According to r²SCAN, monoclinic Ru5Rh (No. 12) (+1.6% biaxial strain in the (001) plane) has a first-shell Rh bond distance (max.) of 2.763 Å and an out-of-plane strain normal to (001) of -0.729 %.

At the r²SCAN0 level, rock-salt MgTe (at 3 GPa) shows a computed E_g^dir of 4.302 eV. Experiment gives MgTe (F-43m) at ambient pressure a band gap of 3.67 eV (2 K).